DFT results

formula  space group  case  functional  remark  result  experimental value
BaRh2Sb  R-3m  -  EV93  -  density of states within about 0.2 eV of the Fermi level 0.416 states/eV per atom; mean Fermi velocity 4.174 10⁵ m/s  -
monoclinic NaNiSO4F  C2/c  neutral missing fluorine atom (v_F), 32-atom simulation cell  HSEsol  not the ground state; doubtful  calculated widest gap near the Fermi level 2.436 eV  -
rock-salt SnTe  Fm-3m  S substituting for Te, 6.25% S  HSE06  -  calculated widest gap near the Fermi level 0.255 eV  undoped SnTe (Fm-3m): band gap 0.3 eV (0 K)
Na5H4F  R-3m  neutral Na vacancy (site 3 of 3), 30-atom cell  r2SCAN+D4  -  net spin moment of the cell 1 μB; largest spin moment on one atom 0.143 μB  -
CaAl2O4  P21/m  (010) surface, 9.4 Å film  HSE06  -  surface energy 0.99 J/m²  -
trigonal Cu2HfAs2  P-3m1  sulfur replacing arsenic (S_As), sublattice concentration 1/18  PBEsol  -  density of states within about 0.4 eV of the Fermi level 0.265 states/eV per atom  -
orthorhombic MnFe2Ni4Ga  Amm2  -  PET-OMat-S (machine-learned potential)  -  shear modulus (Hill average) 77.02 GPa; Young's modulus (Hill average) 183.0 GPa; highest zone-centre vibration of the computed cell 284.0 cm⁻¹; Poisson's ratio (Hill average) 0.188; longitudinal speed of sound in a polycrystal 4.831 km/s; transverse speed of sound in a polycrystal 2.995 km/s  -
hexagonal YbCdSn (10-10)  P-62m  t_film = 19.4 Å  mBEEF  4f levels left out  calculated band gap 0.00 eV  bulk YbCdSn (P-62m): band gap 0 eV (a metal, no gap)
triclinic Pb6STe5  P-1  sodium replacing lead (Na_Pb) (next to 1 S and 5 Te), sublattice concentration 1/12  r2SCAN+SOC  doubtful: it includes the strain energy of another functional's geometry  substitution energy -0.87 eV  -
rhombohedral ZnAlPS  R3m  -  HSE06  -  volume 20.2 Å³ per atom  -
trigonal AlB2P3  P3m1  selenium replacing phosphorus (Se_P) (site 4 of 6), sublattice concentration 1/18  PBEsol  -  substitution energy 0.60 eV  -
tetragonal TiNbCo4Al2  P-4m2  silver replacing titanium (Ag_Ti), sublattice concentration 1/4  PBEsol  -  density of states within about 0.4 eV of the Fermi level 0.776 states/eV per atom  -
trigonal TaPt2SSe5  P3m1  antimony replacing sulfur (Sb_S), sublattice concentration 1/4  r2SCAN+SOC  -  density of states within about 0.4 eV of the Fermi level 0.282 states/eV per atom  -
tetragonal La3PtTe2  I4/mmm  -  PBEsol  -  volume 30.9 Å³ per atom  -
orthorhombic SrCuBiS3  Cmcm  neutral missing bismuth atom (v_Bi), 36-atom supercell, referenced to the pure elements  SCAN+rVV10  doubtful: it includes the strain energy of another functional's geometry  formation energy 2.50 eV  -
trigonal Ca2H3Br (10-10)  P-3m1  t_film = 10.0 Å  HISS  -  electron affinity 1.11 eV  -
ilmenite-type NiTiO3  -  lead replacing nickel (Pb_Ni), sublattice concentration 1/8  HSE06  not the ground state  lattice constant a 5.087 Å; lattice constant c 14.01 Å; mean distance from the doped site to its 6 nearest neighbours 2.382 Å; change in volume per atom 4.210 %  -
kotulskite (PdTe)  P63/mmc  (10-10) surface, 7.2 Å film  PBEsol  -  density of states within about 0.2 eV of the Fermi level 0.531 states/eV per atom  -
Y5RuCu4  -  slab cut parallel to the (110) plane, approximately 7 Å thick, with Au on the outermost Cu sites  r2SCAN  -  work function 3.53 eV  -
theta-Al2O3  C2/m  Er substituting for Al (4-fold site), 1 in 24  PBEsol  -  substitution energy 1.41 eV  -
YScAgIn  F-43m  neutral Ag-on-In antisite, 32-atom cell  vdW-DF3-opt1  -  density of states within about 0.4 eV of the Fermi level 0.933 states/eV per atom  -
tetragonal MgIn2Se4  P-42m  neutral indium-on-magnesium antisite (In_Mg), 28-atom supercell, referenced to the pure elements  r2SCAN  -  formation energy 2.36 eV  -
tetragonal Zr4NbC5  I4/mmm  -  PET-OMat-S (machine-learned potential)  -  shear modulus (Hill average) 164.4 GPa; Young's modulus (Hill average) 397.3 GPa; elastic constant C11 439.0 GPa; elastic constant C12 138.8 GPa; elastic constant C13 100.2 GPa; elastic constant C33 486.9 GPa  -
monoclinic RbHgF2Br (010)  P2_1/m  t_film = 7.3 Å  r2SCAN  -  electron affinity 3.50 eV  -
Hf2Ni4ZnAl  P-3m1  Fe substituting for Al, 1 in 4  PBEsol  -  density of states within about 0.4 eV of the Fermi level 0.619 states/eV per atom; spin polarisation near the Fermi level -5.67 %; net spin moment of the cell 2.308 μB; largest spin moment on one atom 2.485 μB  -
Pb4Sn3Se2Te5  Cm  Sb substituting for Pb (site 4 of 4), 1 in 12  r2SCAN+rVV10  -  substitution energy 1.57 eV  -
monoclinic FeOBr  P2/c  neutral missing iron atom (v_Fe), 24-atom simulation cell  rVV10  -  net spin moment of the cell 1.996 μB; largest spin moment on one atom 3.454 μB  -
ε-Fe5Al8  -  gold replacing iron (Au_Fe) (12-fold site), sublattice concentration 1/10  HSE06  doubtful: it includes the strain energy of another functional's geometry  substitution energy 0.19 eV  -
orthorhombic Ni2AuGa (100)  Pmma  t_film = 8.9 Å  TM  -  work function 4.43 eV  -
tetragonal ZrCoGe (100)  P4/nmm  t_film = 13.3 Å  r2SCAN  -  density of states within about 0.2 eV of the Fermi level 0.688 states/eV per atom  -
trigonal Sc2HfRu3  P-3m1  palladium replacing ruthenium (Pd_Ru) (next to 1 Hf and 7 Sc), sublattice concentration 1/18  r2SCAN  -  lattice constant a 4.538 Å; lattice constant c 11.10 Å; mean distance from the doped site to its 8 nearest neighbours 2.816 Å; change in volume per atom 0.392 %  -
monoclinic HfTaS2Se2  C2/m  freestanding sheet, 1L  r2SCAN+rVV10+SOC  -  density of states within about 0.2 eV of the Fermi level 0.391 states/eV per atom  -